Simulation summary

When K3BO3 (P63/m) (on the lattice of Tl3BO3) is calculated with HSE06 hybrid DFT, the calculated lowest direct band-gap energy E_dir is 2.361 eV.
We ran HSE06 hybrid DFT on ZnAl2S4 (zinc aluminum sulfide) (P-42m, No. 111) (lattice parameters set to ZnAl2Se4 values) and found that its calculated lowest direct band-gap energy E_dir is 3.307 eV.
When AlB4N4P (R3m, No. 160) (shear strain of +3.6% between the [11-20] and [1-100] directions) is calculated with HISS (remark: doubtful), the calculated lowest direct band-gap energy E_dir is 2.690 eV.
We ran DSH on MgZn3S4 (Pm, No. 6) and found that its calculated lowest direct band-gap energy E_dir is 4.344 eV. Experiment gives Zn0.75Mg0.25S (alloy, P63mc) a band gap of 3.95 eV (film, 300 K, optical transmission).
We ran r2SCAN meta-GGA on Rb5HBr3F (Cm, No. 8) (lattice parameters set to Cs5HBr3F values) and found that its calculated lowest direct band-gap energy E_dir is 3.518 eV.
We ran GW (G₀W₀@r2SCAN) on CsIrS2 (R3m) and found that its calculated lowest direct band-gap energy E_dir is 2.278 eV.
When Na2PbCdCl6 (R3, No. 146) ([1-100] axis strained uniaxially by +0.5%) is calculated with GW (G₀W₀@HSE06), the calculated lowest direct band-gap energy E_dir is 6.128 eV.
We ran HISS on chalcopyrite copper aluminium disulphide (I-42d, No. 122) and found that its calculated lowest direct band-gap energy E_dir is 3.629 eV. Experimentally, CuAlS2 (I-42d) has a band gap of 3.35 eV (chalcopyrite).